Ga4Se3S (P3m1, No. 156) was studied in PBE+D2 (remark: doubtful: it includes the strain energy of another functional's geometry), where its E_form equals -0.6 eV/atom. Within DFT-PBEsol, Ba2PCl (R-3m) is found to have a cell parameter a of 4.588 angstrom, a lattice parameter c of 22.33 angstrom, a ρ of 4.174 g/cm3, an average nearest-neighbor distance of 3.189 angstrom, a shortest bond length from Cl to its first coordination sphere of 3.344 angstrom and a longest Cl bond length in the first coordination shell of 3.344 angstrom. As measured, it has a = 4.631, c = 22.71 Å (diffraction) and a density of 4.01 g/cm³ (anti-α-NaFeO2 type). Within DFT-PBE, Ta2AsP (Imm2) (+1.5% uniaxial strain along [100]) is found to have a volume per atom of 17 Å^3/atom. the calcium lanthanum tin oxide CaLa2SnO6 (P2_1/c, No. 14) was studied in DFT-PBEsol, where its ρ equals 6.247 g/cm3, its average nearest-neighbor distance equals 2.156 angstrom, its cell parameter a equals 5.730 angstrom, its lattice constant b equals 5.968 angstrom, its lattice parameter c equals 10.06 angstrom and its lattice angle β of the conventional cell equals 124.6 °.